compound, symmetry, system, method, result, observed
orthorhombic MgCd2Se3 (magnesium cadmium selenide), "Imm2, orthorhombic", -, DFT-r2SCAN, calculated density 4.81 g/cm³; E_compound − E_competing phases 3 meV per atom; E_coh 2.90 eV atom⁻¹, -
trigonal CaZn2P2 (calcium zinc phosphide), "P-3m1, trigonal", -, DFT-r2SCAN, G 51 GPa; E 124 GPa, -
tetragonal Li2CdI4 (lithium cadmium iodide), "I-42m, tetragonal", -, r2SCAN+rVV10, bulk modulus B_0 14 GPa, -
orthorhombic PmHg2Te (promethium mercury telluride), "Cmcm, orthorhombic", (010)-oriented surface, r2SCAN+rVV10, vacuum work function 3.2 eV, -
rhombohedral Dy3Se2 (dysprosium selenide), "R-3m, rhombohedral", -, "r2SCAN+rVV10, from the optical spectrum", plasma frequency of the conduction electrons 2.86 eV, -
hexagonal Sc-Hf-Sn compound ScHfSn, "P63/mmc, hexagonal", -, DFT-r2SCAN, ΔE_f -0.4 eV atom⁻¹, -
tetragonal Ni3As2 (nickel arsenide), "P-4m2, tetragonal", -, DFT-r2SCAN, net magnetic moment μ 0.0 μ_B/atom, -
Tl3NbSe4, I-43m, -, r2SCAN+rVV10, G 8 GPa; E 21 GPa, -
orthorhombic Ca-Rh-In compound CaRhIn4, "Pmma, orthorhombic", -, DFT-r2SCAN, mean atomic volume 23 Å³ per atom, -
rhombohedral CsLaSe2 (cesium lanthanum selenide), "R-3m, rhombohedral", -, DFT-HSE06, computed band gap 2.9 eV, -
Ca2ZnGa3, Cm, -, DFT-r2SCAN, spectral width of the hyperbolic region 0.00 eV; chroma 4; L* value 80.2; red–green coordinate a* -3; CIE 1976 colour parameter b* -3; minimum plasma energy over polarizations 3.29 eV, -
monoclinic Cu2Se3Si, "Cc, monoclinic", -, Boltzmann equation in r2SCAN+rVV10, "r2SCAN+rVV10 anisotropy ratio (max/min) of the lattice thermal conductivity at room temperature 1.1; vdW-corrected r2SCAN phonon thermal conductivity κ_ph in the direction of poorest heat conduction at room temperature 3.80 W m⁻¹ K⁻¹; mean phonon Γ/ω (r2SCAN+vdW, 300 K) 3.3 %; direction-averaged lattice contribution to the thermal conductivity at room temperature from Boltzmann transport theory at the r2SCAN level 3.99 W m⁻¹ K⁻¹", -
orthorhombic Al2SSe2 (011), "Imm2, orthorhombic", -, DFT-r2SCAN, specific surface energy 0.5 J m⁻², -
cubic Fe3Si (iron silicide), "Pm-3m, cubic", -, DFT-r2SCAN, mean atomic volume 12 Å³ per atom, Fe3Si (Fm-3m): volume = 11.34 Å³/atom (diffraction)
cubic Sc-Ag-Al compound Sc2AgAl, "Fm-3m, cubic", -, DFT-r2SCAN, spin polarization of the current (negative for minority spin) 0.00 %; min. plasma freq. over all directions 3.48 eV; max. eigenvalue of the ω_p tensor 3.48 eV; resistivity × mean free path (ρλ) 17.4 10⁻¹⁶ Ω m²; ρ_0λ along the optimal transport axis 17.4 10⁻¹⁶ Ω m²; highest ρλ among the transport axes 17.4 10⁻¹⁶ Ω m², -
B2 MnZn, Pm-3m, "gap: HSE06, wavelength: 365, period: 100, width: 30, height: 200", "r2SCAN, with independent particles", thin-film refractive index (n) at λ = 365 nm 3.49; 365 nm k value of the film 2.60, -
cubic Ni-Ga-Sn compound NiGaSn, "F-43m, cubic", -, DFT-PBEsol, computed band gap 0.0 eV, -
delafossite AgAlO2, "R-3m, rhombohedral", -, DFT-r2SCAN, mean atomic volume 11 Å³ per atom, AgAlO2 (P63/mmc): volume = 11.09 Å³/atom (diffraction)
cubic Mg2Si (magnesium silicide), "Fm-3m, cubic", -, Slack's formula on r2SCAN's elastic constants, lattice thermal conductivity at room temperature from the Slack model 61.8 W m⁻¹ K⁻¹, "thermal conductivity = 8.75 W/(m K) (300 K, total thermal conductivity)"
cubic PtSnS (platinum tin sulfide), "P213, cubic", -, an optimally tuned hybrid with spin-orbit coupling, computed band gap 1.0 eV, -
tetragonal In2AlP3 (indium aluminum phosphide), "I-4m2, tetragonal", -, r2SCAN+rVV10, calculated density 4.09 g/cm³; E_compound − E_competing phases 15 meV per atom; E_coh 3.75 eV atom⁻¹, -
cubic ordered Mg0.25Cd0.75S, "P-43m, cubic", -, DFT-HSE06, net magnetic moment μ 0.0 μ_B/atom, -
antifluorite K2S, -, -, DFT-r2SCAN, G 9.8 GPa; E 25.3 GPa, -
orthorhombic Li-Au compound Li6Au (110), "Cmcm, orthorhombic", -, DFT-r2SCAN, specific surface energy 0.5 J m⁻², -